At the DFT (r2SCAN) level, Ag1 H2 K1 (space group I4/mcm, No. 140) shows a clamped-ion permittivity ε∞ computed with the r2SCAN functional of 4.55.

According to DFT (PBE), N1 O1 V2 (space group R-3m, No. 166) (non-spin-polarized) has a ρ of 5.94 g cm⁻³, a cohesive energy Ec of 6.15 eV/atom and a density of states at the Fermi energy of 0.79 per eV per atom.

According to DFT (r2SCAN), RhZrNb2S6 (space group P6322) has a ρ of 5.23 g cm⁻³, an energy relative to the most stable decomposition products of 54 meV/atom, a cohesive energy Ec of 5.46 eV/atom and a density of states at the Fermi energy of 0.43 per eV per atom.

At the DFT (PBE) level, YInS2 (space group R-3m) shows a ρ of 4.28 g cm⁻³, an energy relative to the most stable decomposition products of 27 meV/atom and a cohesive energy Ec of 4.59 eV/atom.

According to hybrid DFT (HSE06), Br6 In1 Li2 Sc1 (space group P-3, No. 147) has a theoretical electronic band gap of 3.5 eV.

According to DFT (r2SCAN), Co2 K5 S6 (space group C2/m, No. 12) has a theoretical electronic band gap of 0.7 eV.

According to DFT (PBE), KPd3Si (space group Pm-3m) has an atomic volume of 21 Å³ per atom.

According to DFT (r2SCAN), Ce1 Gd1 Pt1 (space group Pnma, No. 62) has a ρ of 10.30 g cm⁻³, an energy relative to the most stable decomposition products of 14 meV/atom, a cohesive energy Ec of 5.41 eV/atom and a density of states at the Fermi energy of 0.94 per eV per atom.

According to DFT (PBEsol), Au1 Ge1 Y1 (space group P6_3mc, No. 186) has a magnetic moment of 0.0 μ_B/atom.

According to DFT (r2SCAN), Gd1 Pb1 Ru1 (space group P-62m, No. 189) has a ρ of 11.62 g cm⁻³, an energy relative to the most stable decomposition products of 125 meV/atom, a cohesive energy Ec of 4.68 eV/atom and a density of states at the Fermi energy of 0.71 per eV per atom.

According to DFT (r2SCAN), C1 Ca1 Cs1 F1 O3 (space group P-62m, No. 189) has a magnetic moment of 0.0 μ_B/atom.

At the r2SCAN+rVV10 level, Cr5 Cu2 Se8 (space group R-3m, No. 166) (element: Cu) shows an average Cu binding energy of 0.41 eV/atom, a relative volume increase over the lattice with all copper extracted of 9.1 %, a ΔE vs. competing phases (all Cu extracted) of 67 meV/atom, a mean copper binding energy of 0.41 eV and an energy above hull (E_hull) of the Cu-free host framework of 67 meV/atom.

According to DFT (r2SCAN), Cr1 Na1 O6 Ti2 (space group C2/m, No. 12) has a ρ of 3.49 g cm⁻³, an energy relative to the most stable decomposition products of 53 meV/atom and a cohesive energy Ec of 5.97 eV/atom.

At the r2SCAN+U level, Fe2 Li1 Na1 O4 (space group Imma, No. 74) (remark: the magnetic order is undecided) shows a magnetic moment of 1.2 μ_B/atom.

According to DFT (r2SCAN), Hf1 S1 Se1 (space group P3m1, No. 156) has an atomic volume of 25 Å³ per atom.

According to r2SCAN+rVV10, wurtzite ZnTe (space group P63mc) has a formation energy of -0.5 eV/atom. In the lab, ZnTe (F-43m) shows a formation enthalpy of -28.5 kcal/mol (298 K).

According to DFT (PBE), K1 Li1 O1 (space group C2/c, No. 15) has a ρ of 2.08 g cm⁻³, an energy relative to the most stable decomposition products of 24 meV/atom and a cohesive energy Ec of 3.27 eV/atom.

According to r2SCAN+rVV10, LiNbO3 (lithium niobate) (space group Cmcm, No. 63) has an atomic volume of 11 Å³ per atom. Experimentally, LiNbO3 (R3c) has a volume of 10.62 Å³/atom (300 K, diffraction).

At the DFT (r2SCAN) level, Al1 H6 Nd1 (space group R-3m, No. 166) shows a formation energy of -0.4 eV/atom.

At the r2SCAN+rVV10 level, Bi1 Na2 Sb1 (space group P2_1/c, No. 14) shows an atomic volume of 30 Å³ per atom.

According to r2SCAN+rVV10, Al1 C1 Li1 (space group R-3m, No. 166) has an atomic volume of 10 Å³ per atom.

According to r2SCAN+U+rVV10, Co1 O4 Re1 (space group Immm, No. 71) has an atomic volume of 11 Å³ per atom.

At the DFT (r2SCAN) level, Ba1 Mg5 Pb3 (space group Cmcm, No. 63) shows a magnetic moment of 0.0 μ_B/atom.

According to r2SCAN+rVV10, Cs3FeS5 (space group C2/c) has a formation energy of -1.0 eV/atom.